DFT results

r2SCAN, Reuss's bound at 300 K run on La8NiRh5 (space group I-4) finished: BR (300 K, r2SCAN) = 56.8 GPa
r2SCAN, Reuss's bound at 300 K run on 2H delafossite CuAlO2 finished: BR (300 K, r2SCAN) = 173.9 GPa [lab value: CuAlO2 (R-3m): bulk modulus 200 GPa (high-pressure X-ray diffraction)]